Relaxed structures from a DFT study of GaSb (F-43m) with Si on 1.56% of the Sb sites (2.7×10²⁰ cm⁻³); periodic array of neutral dopants, at the undoped r2SCAN+rVV10 lattice

They can include metastable forms, forms that only their symmetry keeps from distorting, and reference structures, such as a clean host or a free molecule. Many lattices were held, and may come from another functional.

A doped cell (64 Ga, 63 Sb and 1 Si atoms), relaxed in r2SCAN on the undoped crystal's lattice:
128
Lattice="0 12.2093 12.2093 12.2093 0 12.2093 12.2093 12.2093 0" pbc="T T T"
Ga 6.106 6.103 0.001
Sb 1.507 1.492 1.492
Sb 4.575 4.575 1.523
Sb 7.634 7.634 1.523
Sb 10.717 10.702 1.492
Ga 0.01 3.036 3.036
Ga 9.173 12.199 3.036
Ga 6.104 3.052 3.052
Ga 3.054 6.103 3.054
Ga 9.157 6.105 3.052
Ga 6.106 9.156 3.054
Sb 4.575 1.523 4.575
Sb 1.521 4.578 4.578
Sb 7.631 4.578 4.578
Sb 4.575 7.634 4.582
Sb 10.686 7.634 4.575
Sb 7.631 10.688 4.578
Sb 13.735 10.683 4.566
Sb 10.684 13.735 4.575
Ga 6.106 0.001 6.103
Ga 3.054 3.054 6.103
Ga 9.157 3.052 6.105
Ga 0.01 6.121 6.121
Ga 6.104 6.105 6.105
Ga 12.208 6.103 6.103
Ga 3.055 9.154 6.125
Ga 9.155 9.156 6.103
Ga 15.259 9.16 6.1
Ga 6.088 12.199 6.121
Ga 12.212 12.206 6.1
Ga 9.158 15.26 6.106
Sb 7.634 1.523 7.634
Sb 4.575 4.582 7.634
Sb 10.686 4.575 7.634
Sb 7.627 7.634 7.634
Sb 13.736 7.63 7.63
Sb 10.682 10.684 7.63
Sb 16.788 10.682 7.63
Sb 7.627 13.735 7.631
Sb 13.735 13.736 7.63
Sb 10.684 16.792 7.631
Sb 1.507 7.665 7.665
Sb 4.544 10.702 7.665
Ga 6.106 3.054 9.156
Ga 3.055 6.125 9.154
Ga 9.155 6.103 9.156
Ga 15.259 6.1 9.16
Ga 6.084 9.154 9.154
Ga 12.209 9.156 9.156
Ga 18.319 9.16 9.16
Ga 9.152 12.206 9.16
Ga 15.262 12.21 9.156
Ga 6.088 15.245 9.167
Ga 12.212 15.267 9.16
Ga 9.173 18.33 9.167
Ga 0.129 9.286 9.286
Ga 2.923 12.08 9.286
Sb 10.717 1.492 10.702
Sb 7.631 4.578 10.688
Sb 13.735 4.566 10.683
Sb 10.682 7.63 10.684
Sb 16.788 7.63 10.682
Sb 4.544 7.665 10.702
Si 1.526 10.683 10.683
Sb 7.619 10.683 10.683
Sb 13.735 10.683 10.683
Sb 19.852 10.683 10.683
Sb 4.544 13.701 10.664
Sb 10.682 13.736 10.682
Sb 16.788 13.736 10.684
Sb 7.631 16.788 10.678
Sb 13.735 16.8 10.683
Sb 10.717 19.874 10.664
Ga 2.923 9.286 12.08
Ga 0.129 12.08 12.08
Ga 9.173 3.036 12.199
Ga 6.088 6.121 12.199
Ga 12.212 6.1 12.206
Ga 9.152 9.16 12.206
Ga 15.262 9.156 12.21
Ga 6.084 12.212 12.212
Ga 12.209 12.21 12.21
Ga 18.319 12.206 12.206
Ga 3.055 15.241 12.212
Ga 9.155 15.263 12.211
Ga 15.259 15.267 12.206
Ga 12.207 18.334 12.212
Ga 9.178 21.364 12.212
Sb 10.684 4.575 13.735
Sb 7.627 7.631 13.735
Sb 13.735 7.63 13.736
Sb 4.544 10.664 13.701
Sb 10.682 10.682 13.736
Sb 16.788 10.684 13.736
Sb 7.627 13.732 13.732
Sb 13.736 13.736 13.736
Sb 19.844 13.735 13.735
Sb 10.686 16.791 13.732
Sb 16.787 16.792 13.735
Sb 13.754 19.874 13.701
Ga 6.088 9.167 15.245
Ga 3.055 12.212 15.241
Ga 15.252 18.33 15.245
Ga 12.207 21.364 15.241
Ga 9.158 6.106 15.26
Ga 12.212 9.16 15.267
Ga 9.155 12.211 15.263
Ga 15.259 12.206 15.267
Ga 12.208 15.263 15.263
Ga 18.313 15.26 15.26
Sb 10.684 7.631 16.792
Sb 7.631 10.678 16.788
Sb 13.735 10.683 16.8
Sb 10.686 13.732 16.791
Sb 16.787 13.735 16.792
Sb 13.741 16.788 16.788
Sb 19.84 16.788 16.788
Sb 16.787 19.841 16.784
Ga 9.173 9.167 18.33
Ga 12.207 12.212 18.334
Ga 15.252 15.245 18.33
Ga 18.313 18.315 18.315
Sb 16.787 16.784 19.841
Sb 19.844 19.841 19.841
Sb 10.717 10.664 19.874
Sb 13.754 13.701 19.874
Ga 9.178 12.212 21.364
Ga 12.207 15.241 21.364
